DFT results

## Bi₃Sb₃Se₂Te₇ (Cm), P-for-Se substitution (next to 1 Bi and 2 Sb), sublattice concentration 1/6
HSE06+D3(BJ) results
substitution energy: 1.3 eV

## tungsten diphosphide (Cmc2₁)
PBEsol results
volume: 14 Å^3/atom
experimental value: volume = 14.64 Å³/atom (diffraction)

## SiTe (C2), sheet, 2 layers
HSE06+D3 results
electron affinity: 3.5 eV

## SrPt₄Ge₂ (P4₂/mnm), neutral Sr vacancy, 28 atoms per supercell, pure elements as reference
LAK results
remark: doubtful: it includes the strain energy of another functional's geometry
ΔEf: 2.1 eV